Calculated properties

Compound	Space group	Method	High-frequency dielectric constant ε∞ (r2SCAN)	experimental value
NaCaCuSi	Pmn2_1, #31	DFT (r2SCAN)	21.88	-
AlP	P6cc, #184	DFT (r2SCAN)	6.22	AlP (F-43m): electronic permittivity 7.54
Cs4PdTe2Cl2	Cmmm, #65	DFT (r2SCAN)	5.01	-
MoSe2	P31m, #157	DFT (r2SCAN)	18.06	MoSe2 (2H, P63/mmc): electronic permittivity 17.1 (in the basal plane, infrared reflectivity)
Zn3BeTe4	P6_3mc, #186	DFT (r2SCAN)	7.47	-
CuP2	P21/c	DFT (r2SCAN)	14.63	CuP2 (monoclinic, P21/c): electronic permittivity 10.5 (film, 300 K, spectroscopic ellipsometry)
Cd3Zn7Cl16	P-1, #2	DFT (r2SCAN)	3.47	-
WO3	R3c	DFT (r2SCAN)	5.32	WO3 (P21/c): electronic permittivity 5 (300 K)
CaMgP8	P-1, #2	DFT (r2SCAN)	8.59	-
MgHfN2	R-3m, #166	DFT (r2SCAN)	7.18	-
HoCuO2	R-3m, #166	DFT (r2SCAN)	4.68	-
Sr2ScInO4F2	P2_1/c, #14	DFT (r2SCAN)	3.49	-
Be3(PO4)2	R3	DFT (r2SCAN)	2.64	-
SnOF2	Pnma, #62	DFT (r2SCAN)	2.73	-
RbKSi2	P-42c, #112	DFT (r2SCAN)	5.31	-
NaAlO2	Pnma	DFT (r2SCAN)	2.58	-